At the r2SCAN+rVV10 level, La4CuP4O (C2/m) shows a density ρ of 5.42 g/cm³, a formation energy with respect to competing phases of 103 meV per atom, a cohesive energy per atom of 5.61 eV per atom and a D(EF) of 0.19 per eV per atom.

According to r2SCAN, SrIn2ZrN4 (#160) has a calculated band-gap energy of 0.00 eV.

According to r2SCAN, NaMn2P2 (#164) has a formation energy from the elements of -0.59 eV per atom.

According to AFQMC on the volume (with the RPA's size correction), ZnSiN2 (#92) has an AFQMC bulk modulus of 206 GPa, an AFQMC atomic volume of 10.70 Å³/atom and an auxiliary-field quantum Monte Carlo correction to the volume of 0.8 %.

According to HSE06, Cu2NiGeS4 (Fmm2) has a calculated band-gap energy of 1.11 eV. As measured, Cu2NiGeS4 (I-4) has a band gap of 1.8 eV (film).

At the r2SCAN+U level, CoWBO6 (Pna21) shows a density ρ of 6.91 g/cm³ and a formation energy with respect to competing phases of 172 meV per atom.

According to r2SCAN+U+rVV10, ZnNiSb2O5 (#14) has a density ρ of 5.62 g/cm³ and a formation energy with respect to competing phases of 42 meV per atom.

At the r2SCAN+D4 level, the (20-1) surface of TeO2 (P21/c) shows a γ_surf of 0.28 J m⁻².